First-principles data

Within HSE12, RbSnAs in R3m, no. 160 is found to have a calculated direct band gap of 1.137 eV and a hole effective mass (harmonic mean over directions) of 0.300 m_0.
Within HSE06 hybrid DFT, Mg2AgGaTe4 in I-42m (+3% uniaxial strain along [001]) is found to have a calculated direct band gap of 2.122 eV, an elastic strain energy of 2.457 meV atom⁻¹ and a longitudinal stress in uniaxial tension (+) or compression (−) of 0.847 GPa.
Cs3Rb2AgSb2 in R-3m was studied in evGW@r²SCAN, where its calculated direct band gap equals 2.505 eV.
Within HISS, BaAl2S4 in I422 is found to have a calculated direct band gap of 5.364 eV, an isotropic shear modulus μ (Hill approximation) of 21.54 GPa, an aggregate Young's modulus Y (VRH) of 53.98 GPa, a C11 of 58.57 GPa, a C12 of 18.83 GPa and a C13 of 18.01 GPa. In the lab, BaAl2S4 (cubic, Pa-3) shows a band gap of 4.1 eV.
Within GW (G₀W₀@PBEsol), CsK4CuO2S in P4/mmm (on the lattice of RbK4CuO2S) is found to have a calculated direct band gap of 2.703 eV.
MgGa2Se3Te in P1, no. 1 (+1.5% uniaxial strain along [010], other dimensions held) was studied in DD-RSH-CAM, where its calculated direct band gap equals 2.886 eV.
t-hafnia (+1.5% biaxial strain in the (110) plane) was studied in B1WC, where its calculated direct band gap equals 6.142 eV. Experiment gives unstrained HfO2 (phase not stated) a smallest direct gap of 5.9 eV.
Within DFT-LDA, Ba2CaB2Se4S2 in P-1, no. 2 is found to have a calculated direct band gap of 1.704 eV.
Within mTASK, Ag3SbTe3 in R3c, no. 161 is found to have a calculated direct band gap of 1.470 eV.
Within HSE06 hybrid DFT, GaAlBiSb in Cc, no. 9 (+1.5% shear strain between [001] and [010]) is found to have a calculated direct band gap of 0.385 eV.
Within HSE12, Cu2ZnZrSe4 in I-42m, no. 121 (+4.5% shear strain between [001] and [100]) is found to have a calculated direct band gap of 2.183 eV.
Within MVS, MgInAlSe4 in I-4, no. 82 (+1.5% biaxial strain in the (110) plane) is found to have a calculated direct band gap of 3.066 eV.
TaNO in I41md, no. 109 was studied in HSE06 hybrid DFT, where its calculated direct band gap equals 3.075 eV. In experiments on TaNO (C2/m), the smallest direct gap is 2.59 eV (powder, optical).
Within EV93, magnesium germanium nitride (MgGeN2) in R-3m, no. 166 (-2% biaxial strain in the (10-10) plane) is found to have a calculated direct band gap of 3.544 eV. In experiments on MgGeN2 (Pna21), the band gap is 4.28 eV (film, optical transmittance).
Within DD-RSH-CAM, Ra3SrTe4 in Cmmm, no. 65 is found to have a calculated direct band gap of 2.995 eV.
Within HSE06 hybrid DFT, Hf2CN4 in P-3m1 (+2% uniaxial strain along [0001]) is found to have a calculated direct band gap of 3.947 eV, an elastic strain energy of 4.249 meV atom⁻¹ and a longitudinal stress in uniaxial tension (+) or compression (−) of 5.796 GPa.
Within Hartree-Fock+SOC, OsGa3 in P42/mnm, no. 136 is found to have a calculated direct band gap of 6.303 eV.
trigonal Se in P3121 was studied in DFT-LDA (remark: doubtful: it relaxed to a cell whose proportions differ from the given one's by over 8%), where its calculated direct band gap equals 0.223 eV. Measurements on it find a smallest direct gap of 1.95 eV (at an unstated temperature).
Within rVV10, HgPtCl6 in C2/m (+3% uniaxial strain along [001]) is found to have a calculated direct band gap of 1.158 eV.
MgZn4Se2Te3 in I-4m2, no. 119 (-1.2% uniaxial strain along [001]) was studied in HSE06 hybrid DFT, where its calculated direct band gap equals 2.122 eV, its elastic strain energy equals 0.476 meV atom⁻¹ and its longitudinal stress in uniaxial tension (+) or compression (−) equals -0.459 GPa.
Cu2CdSiS2Se2 in Fmm2, no. 42 (at 0.5 GPa) was studied in PBEsol+D3, where its calculated direct band gap equals 0.957 eV.
cubic dicalcium silicide was studied in DFT-LDA, where its calculated direct band gap equals 0.418 eV. Measurements on Ca2Si (Pnma) find a band gap of 0.9 eV (298 K).
Within HSE06 hybrid DFT, magnesium cyanamide (MgCN2) in P63/mmc, no. 194 is found to have a calculated direct band gap of 5.371 eV.
YAlSe3 in R3m, no. 160 was studied in DD-RSH-CAM, where its calculated direct band gap equals 3.080 eV.
Within PBEsol+U, Mg2Hg2ZnS5 in R3m, no. 160 (-0.75% biaxial strain in the (11-20) plane) is found to have a calculated direct band gap of 0.505 eV.
Within DD-RSH-CAM, Ti2Sn3C5 in R3m is found to have a calculated direct band gap of 2.362 eV.
Na2PbCdCl6 in R3, no. 146 (+1.5% uniaxial strain along [1-100], other dimensions held) was studied in evGW0@PBEsol, where its calculated direct band gap equals 5.831 eV.
K2TlVSe4 in I-42m, no. 121 (+2% uniaxial strain along [001], other dimensions held) was studied in AK13, where its calculated direct band gap equals 1.868 eV.
Within HSE06 hybrid DFT, ScAl2CNO in R-3m (-3% uniaxial strain along [11-20]) is found to have a calculated direct band gap of 1.405 eV, an elastic strain energy of 11.39 meV atom⁻¹ and a longitudinal stress in uniaxial tension (+) or compression (−) of -11.12 GPa.
Within HSE06 hybrid DFT, HfRu2Si in Fm-3m is found to have a calculated direct band gap of 0.930 eV.
Within GW (G₀W₀@HSE06), CdSnZn2Te4 in I-4, no. 82 (-0.75% uniaxial strain along [001]) is found to have a calculated direct band gap of 2.046 eV.
iodine trifluoride (IF3) in Cmc21, no. 36 (at 2 GPa) was studied in HSE06+D3(BJ), where its calculated direct band gap equals 2.943 eV.